DFT results

compound; symmetry; observed; method; remark; V/N [Å^3/atom]
monoclinic ordered Mg2AsBr0.5Cl0.5; #10; -; PBE+D3; -; 22
hexagonal MnZn3; #194; MnZn3 (Pm-3m): volume = 14.38 Å³/atom (diffraction); PET-OMat-S (machine-learned potential); -; 14
C3Si5; R3m; -; non-SCC DFTB (tight binding); doubtful: it relaxed to a cell whose proportions differ from the given one's by over 8%; 15
triclinic ordered Sn0.25Ge0.25Si0.5O2; #1; -; PBE; -; 18
InGa2B2P5; I-4m2; -; PBEsol; -; 17
cubic Co3NV; #221; -; PBEsol; -; 10
Ti3Nb2C2N3; Imm2; -; r2SCAN; -; 10
NaLiMg2V2O8; Amm2; -; PBE; -; 12
trigonal AlGaInP3; #156; -; PBEsol; -; 22
orthorhombic HfMo2ScW2; #44; -; PET-MAD-S 1.6 (machine-learned potential); -; 18
L12 MnNi3; -; volume = 11.60 Å³/atom (diffraction); PBE; -; 11
orthorhombic Fe3Ni2; #69; -; PBEsol; -; 11
trigonal Cd3SeTe2; #157; -; r2SCAN; -; 33
Na3LiScNbN4; Pm; -; PBEsol; -; 15
tetragonal ordered Mg0.5Zn0.5O; #141; -; SevenNet-0+D3(BJ) (machine-learned potential); -; 10
tetragonal Ba2OPbSr; #123; -; PBEsol; -; 31
trigonal ordered In0.5Al0.25Ga0.25S0.25Se0.75; #156; -; PBE+D3(BJ); -; 26
orthorhombic ordered Hf0.5Zr0.5O2; #59; -; MACE-MPA-0 (machine-learned potential); -; 12
4H-CSi; -; CSi (R3m): volume = 10.36 Å³/atom (diffraction); PET-OMAD-S+D3(BJ) (machine-learned potential); -; 10
rhombohedral O11TaVW2; #160; -; LDA; -; 14
orthorhombic B2Os; -; volume = 9.18 Å³/atom (diffraction); PBEsol; -; 9
tetragonal BiO4Ta; #141; BiO4Ta (Pnna): volume = 13.72 Å³/atom (diffraction); SevenNet-0 (machine-learned potential); -; 16
cubic K3Pb; #221; -; PBE; -; 47
MgGeO3; Cm; MgGeO3 (C2/c): volume = 10.88 Å³/atom (293 K, diffraction); MACE-MPA-0 (machine-learned potential); -; 11